Boltzmann equation in PET-MAD, on a structure that the potential relaxed and DFT didn't run on GeLuNi₂SnV (#115), temperature: 300 finished: mean LTC at 300 K (phonon Boltzmann equation, machine-learned force field) = 8.40 W/mK, phonon thermal conductivity in the direction of highest conductivity at 300 K from Boltzmann transport calculations with an ML potential = 9.11 W/mK, smallest eigenvalue of κ_lat (ML potential, phonon BTE, T = 300 K) = 6.98 W/mK, max-to-min anisotropy ratio of the phonon thermal conductivity at 300 K from BTE calculations with a machine-learned force field = 1.31, isotropic average of κl at 300 K in the absence of isotopic disorder (MLFF-based Boltzmann transport calculation) = 8.56 W/mK, avg. phonon linewidth/frequency (300 K, BTE, ML potential) = 0.85 %
Boltzmann equation in PET-MAD, on a structure that the potential relaxed and DFT didn't run on Al₂O₇Si₂ (#15), temperature: 300 finished: mean LTC at 300 K (phonon Boltzmann equation, machine-learned force field) = 16.71 W/mK, phonon thermal conductivity in the direction of highest conductivity at 300 K from Boltzmann transport calculations with an ML potential = 17.45 W/mK, smallest eigenvalue of κ_lat (ML potential, phonon BTE, T = 300 K) = 15.89 W/mK, max-to-min anisotropy ratio of the phonon thermal conductivity at 300 K from BTE calculations with a machine-learned force field = 1.10, isotropic average of κl at 300 K in the absence of isotopic disorder (MLFF-based Boltzmann transport calculation) = 16.76 W/mK, avg. phonon linewidth/frequency (300 K, BTE, ML potential) = 0.81 %
Boltzmann equation in PET-OMat, on a structure that the potential relaxed and DFT didn't run on CsGdO₂ (#194), temperature: 300 finished: mean LTC at 300 K (phonon Boltzmann equation, machine-learned force field) = 3.96 W/mK, phonon thermal conductivity in the direction of highest conductivity at 300 K from Boltzmann transport calculations with an ML potential = 4.63 W/mK, smallest eigenvalue of κ_lat (ML potential, phonon BTE, T = 300 K) = 2.62 W/mK, max-to-min anisotropy ratio of the phonon thermal conductivity at 300 K from BTE calculations with a machine-learned force field = 1.77, isotropic average of κl at 300 K in the absence of isotopic disorder (MLFF-based Boltzmann transport calculation) = 3.97 W/mK, avg. phonon linewidth/frequency (300 K, BTE, ML potential) = 3.98 %
Boltzmann equation in PET-MAD, on a structure that the potential relaxed and DFT didn't run on O₆Sc₃Y (#206), temperature: 300 finished: mean LTC at 300 K (phonon Boltzmann equation, machine-learned force field) = 7.97 W/mK, phonon thermal conductivity in the direction of highest conductivity at 300 K from Boltzmann transport calculations with an ML potential = 7.97 W/mK, smallest eigenvalue of κ_lat (ML potential, phonon BTE, T = 300 K) = 7.97 W/mK, max-to-min anisotropy ratio of the phonon thermal conductivity at 300 K from BTE calculations with a machine-learned force field = 1.00, isotropic average of κl at 300 K in the absence of isotopic disorder (MLFF-based Boltzmann transport calculation) = 7.98 W/mK, avg. phonon linewidth/frequency (300 K, BTE, ML potential) = 1.71 %
Boltzmann equation in PET-MAD, on a structure that the potential relaxed and DFT didn't run on lanthanum oxysulfide (#164), temperature: 300, grain: 20 finished: mean LTC at 300 K (phonon Boltzmann equation, machine-learned force field) = 9.28 W/mK, phonon thermal conductivity in the direction of highest conductivity at 300 K from Boltzmann transport calculations with an ML potential = 9.87 W/mK, smallest eigenvalue of κ_lat (ML potential, phonon BTE, T = 300 K) = 8.11 W/mK, max-to-min anisotropy ratio of the phonon thermal conductivity at 300 K from BTE calculations with a machine-learned force field = 1.22, isotropic average of κl at 300 K in the absence of isotopic disorder (MLFF-based Boltzmann transport calculation) = 9.31 W/mK, avg. phonon linewidth/frequency (300 K, BTE, ML potential) = 1.80 %; vs expt.: thermal conductivity = 0.05 W/(cm K) (hexagonal, single crystal)
Boltzmann equation in PET-MAD, on a structure that the potential relaxed and DFT didn't run on BeTe₂Zn (#115), temperature: 300 finished: mean LTC at 300 K (phonon Boltzmann equation, machine-learned force field) = 20.22 W/mK, phonon thermal conductivity in the direction of highest conductivity at 300 K from Boltzmann transport calculations with an ML potential = 22.51 W/mK, smallest eigenvalue of κ_lat (ML potential, phonon BTE, T = 300 K) = 15.64 W/mK, max-to-min anisotropy ratio of the phonon thermal conductivity at 300 K from BTE calculations with a machine-learned force field = 1.44, isotropic average of κl at 300 K in the absence of isotopic disorder (MLFF-based Boltzmann transport calculation) = 21.81 W/mK, avg. phonon linewidth/frequency (300 K, BTE, ML potential) = 0.70 %
Boltzmann equation in PET-MAD, on a structure that the potential relaxed and DFT didn't run on Li2TaNbO4 (P-6m2), temperature: 300 finished: mean LTC at 300 K (phonon Boltzmann equation, machine-learned force field) = 14.86 W/mK, phonon thermal conductivity in the direction of highest conductivity at 300 K from Boltzmann transport calculations with an ML potential = 20.09 W/mK, smallest eigenvalue of κ_lat (ML potential, phonon BTE, T = 300 K) = 4.40 W/mK, max-to-min anisotropy ratio of the phonon thermal conductivity at 300 K from BTE calculations with a machine-learned force field = 4.56, isotropic average of κl at 300 K in the absence of isotopic disorder (MLFF-based Boltzmann transport calculation) = 14.92 W/mK, avg. phonon linewidth/frequency (300 K, BTE, ML potential) = 2.30 %
Boltzmann equation in PET-MAD, on a structure that the potential relaxed and DFT didn't run on Ba3Lu4O9 (R3), temperature: 300 finished: mean LTC at 300 K (phonon Boltzmann equation, machine-learned force field) = 1.67 W/mK, isotropic average of κl at 300 K in the absence of isotopic disorder (MLFF-based Boltzmann transport calculation) = 1.68 W/mK, avg. phonon linewidth/frequency (300 K, BTE, ML potential) = 5.93 %, MLIP-BTE fraction of phonon thermal conductivity arising from intermode tunneling at 300 K = 28.70 %, proportion of heat-carrying phonon scattering due to 4-phonon interactions at 300 K (Peierls-Boltzmann equation, machine-learning force field) = 7.3 %, phonon mean free path at 50% cumulative lattice thermal conductivity at 300 K (BTE, machine-learning potential) = 10.6 nm
Boltzmann equation in PET-MAD, on a structure that the potential relaxed and DFT didn't run on Al₂GaP₄RbZn (#160), temperature: 300 finished: mean LTC at 300 K (phonon Boltzmann equation, machine-learned force field) = 8.89 W/mK, phonon thermal conductivity in the direction of highest conductivity at 300 K from Boltzmann transport calculations with an ML potential = 12.50 W/mK, smallest eigenvalue of κ_lat (ML potential, phonon BTE, T = 300 K) = 1.69 W/mK, max-to-min anisotropy ratio of the phonon thermal conductivity at 300 K from BTE calculations with a machine-learned force field = 7.41, isotropic average of κl at 300 K in the absence of isotopic disorder (MLFF-based Boltzmann transport calculation) = 9.08 W/mK, avg. phonon linewidth/frequency (300 K, BTE, ML potential) = 0.94 %
Boltzmann equation in PET-MAD, on a structure that the potential relaxed and DFT didn't run on Cs₂HgSnTe₄ (#121), temperature: 300 finished: mean LTC at 300 K (phonon Boltzmann equation, machine-learned force field) = 0.55 W/mK, phonon thermal conductivity in the direction of highest conductivity at 300 K from Boltzmann transport calculations with an ML potential = 0.85 W/mK, smallest eigenvalue of κ_lat (ML potential, phonon BTE, T = 300 K) = 0.40 W/mK, max-to-min anisotropy ratio of the phonon thermal conductivity at 300 K from BTE calculations with a machine-learned force field = 2.13, isotropic average of κl at 300 K in the absence of isotopic disorder (MLFF-based Boltzmann transport calculation) = 0.55 W/mK, avg. phonon linewidth/frequency (300 K, BTE, ML potential) = 4.88 %
Boltzmann equation in PET-MAD, on a structure that the potential relaxed and DFT didn't run on Ba₂MgMoO₆ (#225), temperature: 300 finished: mean LTC at 300 K (phonon Boltzmann equation, machine-learned force field) = 7.41 W/mK, phonon thermal conductivity in the direction of highest conductivity at 300 K from Boltzmann transport calculations with an ML potential = 7.41 W/mK, smallest eigenvalue of κ_lat (ML potential, phonon BTE, T = 300 K) = 7.41 W/mK, max-to-min anisotropy ratio of the phonon thermal conductivity at 300 K from BTE calculations with a machine-learned force field = 1.00, isotropic average of κl at 300 K in the absence of isotopic disorder (MLFF-based Boltzmann transport calculation) = 7.49 W/mK, avg. phonon linewidth/frequency (300 K, BTE, ML potential) = 1.71 %
Boltzmann equation in PET-MAD, on a structure that the potential relaxed and DFT didn't run on magnesium antimonide (#164), temperature: 300 finished: mean LTC at 300 K (phonon Boltzmann equation, machine-learned force field) = 1.36 W/mK, phonon thermal conductivity in the direction of highest conductivity at 300 K from Boltzmann transport calculations with an ML potential = 1.52 W/mK, smallest eigenvalue of κ_lat (ML potential, phonon BTE, T = 300 K) = 1.28 W/mK, max-to-min anisotropy ratio of the phonon thermal conductivity at 300 K from BTE calculations with a machine-learned force field = 1.19, isotropic average of κl at 300 K in the absence of isotopic disorder (MLFF-based Boltzmann transport calculation) = 1.37 W/mK, avg. phonon linewidth/frequency (300 K, BTE, ML potential) = 6.31 %; vs expt.: thermal conductivity = 2.08 W/(m K) (295 K)
Boltzmann equation in PET-MAD, on a structure that the potential relaxed and DFT didn't run on AlBiO₆Te (#149), temperature: 300 finished: mean LTC at 300 K (phonon Boltzmann equation, machine-learned force field) = 6.52 W/mK, phonon thermal conductivity in the direction of highest conductivity at 300 K from Boltzmann transport calculations with an ML potential = 7.31 W/mK, smallest eigenvalue of κ_lat (ML potential, phonon BTE, T = 300 K) = 4.96 W/mK, max-to-min anisotropy ratio of the phonon thermal conductivity at 300 K from BTE calculations with a machine-learned force field = 1.47, isotropic average of κl at 300 K in the absence of isotopic disorder (MLFF-based Boltzmann transport calculation) = 6.56 W/mK, avg. phonon linewidth/frequency (300 K, BTE, ML potential) = 1.19 %
Boltzmann equation in PET-MAD, on a structure that the potential relaxed and DFT didn't run on Ni₄O₈Sr (#166), temperature: 300 finished: mean LTC at 300 K (phonon Boltzmann equation, machine-learned force field) = 4.04 W/mK, phonon thermal conductivity in the direction of highest conductivity at 300 K from Boltzmann transport calculations with an ML potential = 4.92 W/mK, smallest eigenvalue of κ_lat (ML potential, phonon BTE, T = 300 K) = 2.27 W/mK, max-to-min anisotropy ratio of the phonon thermal conductivity at 300 K from BTE calculations with a machine-learned force field = 2.16, isotropic average of κl at 300 K in the absence of isotopic disorder (MLFF-based Boltzmann transport calculation) = 4.06 W/mK, avg. phonon linewidth/frequency (300 K, BTE, ML potential) = 4.54 %
Boltzmann equation in PET-MAD, on a structure that the potential relaxed and DFT didn't run on InLi₅Se₄ (#61), temperature: 300 finished: mean LTC at 300 K (phonon Boltzmann equation, machine-learned force field) = 1.53 W/mK, phonon thermal conductivity in the direction of highest conductivity at 300 K from Boltzmann transport calculations with an ML potential = 1.69 W/mK, smallest eigenvalue of κ_lat (ML potential, phonon BTE, T = 300 K) = 1.32 W/mK, max-to-min anisotropy ratio of the phonon thermal conductivity at 300 K from BTE calculations with a machine-learned force field = 1.28, isotropic average of κl at 300 K in the absence of isotopic disorder (MLFF-based Boltzmann transport calculation) = 1.54 W/mK, avg. phonon linewidth/frequency (300 K, BTE, ML potential) = 3.88 %
Boltzmann equation in PET-MAD, on a structure that the potential relaxed and DFT didn't run on Br₄Cl₆Cs₄Mg₃ (#64), temperature: 300 finished: mean LTC at 300 K (phonon Boltzmann equation, machine-learned force field) = 0.34 W/mK, phonon thermal conductivity in the direction of highest conductivity at 300 K from Boltzmann transport calculations with an ML potential = 0.41 W/mK, smallest eigenvalue of κ_lat (ML potential, phonon BTE, T = 300 K) = 0.26 W/mK, max-to-min anisotropy ratio of the phonon thermal conductivity at 300 K from BTE calculations with a machine-learned force field = 1.54, isotropic average of κl at 300 K in the absence of isotopic disorder (MLFF-based Boltzmann transport calculation) = 0.35 W/mK, avg. phonon linewidth/frequency (300 K, BTE, ML potential) = 6.94 %